crystal  space group  case  experimental value  functional  remark  result
orthorhombic BaSrTa$_2$O$_6$  #38  -  -  PBE  -  density of states within about 0.2 eV of the Fermi level 0.246 states/eV per atom
orthorhombic Mg$_3$Mn$_4$O$_7$  #71  (100) plane strained biaxially by -2.4%  -  PET-OMat-S (machine-learned potential)  -  volume 10 Å³/atom
Zr2Se3S  Cm  on the lattice of Sn2Se3S  -  PBE+D3(BJ)  doubtful  electron effective mass 0.56 m_e
rhombohedral HfNbCSi  #160  -  -  SevenNet-l3i5 (machine-learned potential)  -  formation energy -0.7 eV/atom
stannite-type Cu$_2$ZnSnSe$_4$  -  -1% axial strain in the [001] direction  unstrained Cu2ZnSnSe4 (I-42m): volume 22.93 Å³/atom (diffraction)  PBEsol  -  volume 23 Å³/atom
monoclinic Pd$_3$NiGe$_4$  #6  under 2.5 GPa  -  PBE  -  volume 16 Å³/atom
hexagonal MoReS$_4$  #187  under 0.5 GPa  -  rev-vdW-DF2  -  volume 17 Å³/atom
monoclinic HfWTi$_2$O$_8$  #6  (001) plane strained biaxially by +0.5%  -  PBEsol  -  lattice constant a 4.744 Å; lattice constant b 3.008 Å; lattice constant c 9.372 Å; density 7.277 g/cm³; mean distance to the nearest neighbour 1.967 Å; shortest distance from Ti to its first shell of neighbours 1.922 Å